Simulation summary

- rhombohedral PbZnSeTe (space group R3m): DFT-PBE lowest optical phonon frequency at Γ (imaginary shown as negative) 20.36 cm^-1
- hexagonal NbWTe₄ (space group P6̄m2): rVV10 elastic tensor component C33 47.05 GPa, elastic tensor component C44 14.52 GPa
- full-Heusler TiNi₂Sn: DFT-r2SCAN electronic DOS in a window of about ±0.2 eV centered on the Fermi energy 0.607 states/eV per atom, Fermi-surface average of vF 3.332 10⁵ m/s
- Pb2HfSnO6 (space group P4/mmm), at 20 GPa: DFT-PBEsol average volume per atom 12.5 Å³ per atom
- Co3NiGeSi3 (space group R3), -1% biaxial strain in the (0001) plane: GFN1-xTB (tight binding) average volume per atom 11.7 Å³ per atom
- ilmenite NiTiO₃ (space group R3̄), uniaxial strain ∥ [11̄00]: +1.2%: rigid-ion Morse (force field) average volume per atom 10.5 Å³ per atom [experiment: unstrained NiTiO3 (R-3): volume 10.11 Å³/atom (diffraction)]
- hexagonal Ca₂SbBr (space group P6̄m2): PET-OMat-S (machine-learned potential) lowest optical phonon frequency at Γ (imaginary shown as negative) 59.86 cm^-1
- HfTe₅, 2D sheet, in-plane strain: +3%, biaxial: DFT-r2SCAN nearest-neighbor distance averaged over all atoms 2.900 Å, z_max − z_min of the atomic positions 5.347 Å, distance from hafnium to the closest atom in its first coordination shell 2.984 Å, distance from hafnium to the furthest atom in its first coordination sphere 3.027 Å